DFT results

* In2 Te5 (C2/m): r²SCAN+rVV10 and r²SCAN electron Fröhlich coupling constant 1.02, polaron binding energy for electrons 13 meV, electron effective mass including polaronic renormalisation 0.37 m_e, averaged LO-phonon energy ELO 12 meV
* berndtite (SnS2) (P-3m1), mobile holes (h⁺): PBEsol on HSE06 bands+SOC carrier drift mobility (300 K) 6.4 cm²/Vs, μw (300 K) 110 cm²/Vs, D(300 K) 0.17 cm²/s, carrier momentum relaxation time τm at room temperature 5.6 fs, percentage of resistivity due to acoustic-phonon scattering, rounded to the nearest 5 percent 35, 300 K effective mass for conductivity calculations 1.5 m_e
* Ag1 Al1 Se4 Si1 (I-4): r²SCAN+rVV10 and r²SCAN second-order elastic constant C16 -1.2 GPa
* Ba1 Mg1 Sb2 Sr1 (Cmc2_1): HSE06+SOC σ/τ at zero doping and T = 600 K 0.00074 ×10¹⁸ per Ω m s, σ/τ at zero doping and T = 900 K 0.022 ×10¹⁸ per Ω m s
* Sr2MnHfSe5 (Cmc21): r²SCAN+rVV10 rms displacement of Sr along the a axis at 298 K 0.097 Å, r.m.s. amplitude of vibration of strontium parallel to the b axis at 298 K 0.122 Å, Sr c-axis RMS displacement at 298 K 0.141 Å, rms displacement of Mn along the a axis at 298 K 0.119 Å, r.m.s. amplitude of vibration of manganese parallel to the b axis at 298 K 0.138 Å, Mn c-axis RMS displacement at 298 K 0.120 Å
* hemimorphite (Zn4Si2O7(OH)2·H2O): DFT-r2SCAN second-order elastic constant C44 16.5 GPa, second-order elastic constant C55 29.5 GPa, second-order elastic constant C66 21.9 GPa
* Hf3 Te2 (I4/mmm): PBEsol+SOC unscreened plasma energy ħω_pl 3.0 eV, root-mean-square Fermi velocity 0.44 ×10⁶ m/s, N_↑(EF) + N_↓(EF) 0.42 per eV per atom, electron-phonon coupling strength 0.38, transport e-ph coupling strength (λtr) 0.49, phonon energy at which the cumulative transport electron-phonon coupling reaches half its total 6.4 meV
* Mg3 N2 (P6_3/mmc): DFT-HSE06 optical dielectric constant 4.75, index of refraction (n) 2.18, n_max − n_min 0.135, sub-bandgap reflectance 0.138, electronic part of the polarisability (αel) 8.30 Å³ per formula unit [measured: Mg3 N2 (Ia-3): refractive index 2.3 (film, at 886 nm, spectroscopic ellipsometry)]
* NaTbGeO4 (Pnma): DFT-HSE06 optical dielectric constant 2.97, index of refraction (n) 1.72, n_max − n_min 0.041, sub-bandgap reflectance 0.070, electronic part of the polarisability (αel) 9.24 Å³ per formula unit
* Ag1 Al1 Cd2 Te4 (I-42m): r²SCAN+rVV10 vibrational free energy at 50 K 21 meV per atom, vibrational free energy at 100 K 13 meV per atom, vibrational free energy at 200 K -17 meV per atom, vibrational free energy at 298 K -58 meV per atom, vibrational free energy at 600 K -227 meV per atom, vibrational free energy at 1000 K -511 meV per atom
* Ag2 F7 Mg2 (Fd-3m): DFT-r2SCAN magnetization M 0.09 Bohr magnetons per atom
* Ba2Ni5Ge4 (C2/m): DFT-r2SCAN unscreened plasma energy ħω_pl 3.0 eV, root-mean-square Fermi velocity 0.34 ×10⁶ m/s, logarithmic average phonon frequency ω_log 9.3 meV, ħω̄_2 13 meV, Eliashberg function moment 2∫ω α²F(ω) dω 110 meV², phonon energy at which the cumulative electron-phonon coupling λ(ω) reaches half its total 8.9 meV
* Pb2ZrTiO6 (P4mm): DFT-r2SCAN Pb c-axis RMS displacement at 298 K 0.088 Å, u_rms,⊥c(Pb, 298 K) 0.125 Å, Zr c-axis RMS displacement at 298 K 0.070 Å, u_rms,⊥c(Zr, 298 K) 0.063 Å, Ti c-axis RMS displacement at 298 K 0.081 Å, u_rms,⊥c(Ti, 298 K) 0.067 Å
* Al1 O5 Sr2 V1 (Ima2): r²SCAN+U highest phonon frequency ω_max 876 cm⁻¹, highest Γ-point LO phonon wavenumber 869 cm⁻¹, arithmetic mean of the phonon frequencies 352 cm⁻¹, Debye temperature from the mean phonon frequency 675 K, widest phononic band gap 18 cm⁻¹, zero-point energy 65.4 meV per atom
* ordered Sn0.5Ge0.25Si0.25 (I-42d), at 300 K: DFT-r2SCAN frequency ω at which the normalized cumulative κL reaches 50% 35 cm⁻¹, frequency ω at which the normalized cumulative κL reaches 90% 66 cm⁻¹
* betaII-Li2MnSiO4: r²SCAN+U mean force-constant self-term for Li 81 N/m, mean force-constant self-term for Mn 173 N/m, mean force-constant self-term for Si 722 N/m, mean force-constant self-term for O 278 N/m
* Ca3TeSe2 (P-3m1), at 600 K: r²SCAN+rVV10 a-axis lattice thermal conductivity 3.5 W/(m·K), lattice thermal conductivity along the b axis 3.5 W/(m·K), κL,c 3.5 W/(m·K)
* Ba1 Mg1 P2 Sr1 (Cmc2_1), mobile holes (h⁺): r²SCAN+SOC Seebeck coefficient α for a doping density of 1e+18/cm³ at room temperature 500 uV/K, Seebeck coefficient α for a doping density of 1e+19/cm³ at room temperature 311 uV/K, Seebeck coefficient α for a doping density of 1e+20/cm³ at room temperature 161 uV/K, Seebeck coefficient α for a doping density of 1e+21/cm³ at room temperature 52 uV/K
* Ge1 O4 Th1 (I4_1/amd): DFT-r2SCAN closest Ge–O contact distance 1.76 Å, closest Th–O contact distance 2.36 Å
* Mn1 O8 V3 (Cm): r²SCAN+U mean force-constant self-term for Mn 271 N/m, mean force-constant self-term for V 439 N/m, mean force-constant self-term for O 209 N/m
* Al1 B2 Li3 O6 (P-1), at 300 K: DFT-r2SCAN cubic anharmonicity of the forces at classical thermal amplitudes as a percentage of the harmonic term 14, four-phonon percentage of the total scattering rate of heat-carrying phonons 13, 100 × κC/(κP + κC) 12
* Cd2 P2 Sr1 (P-3m1), mobile holes (h⁺): HSE06+SOC maximum PF/τ at room temperature with a Seebeck coefficient of at least 100 μV/K in magnitude 9.3 ×10¹⁰ W/(m K² s)
* α-MnC2O4·2H2O: r²SCAN+U+rVV10 and HSE06 optical dielectric constant 2.51, lattice contribution to the static dielectric constant 2.82, index of refraction (n) 1.58, n_max − n_min 0.233, sub-bandgap reflectance 0.051, electronic part of the polarisability (αel) 9.68 Å³ per formula unit
* K2PbCr2O8 (R-3m): DFT-r2SCAN cell volume per atom 15.0 Å³ per atom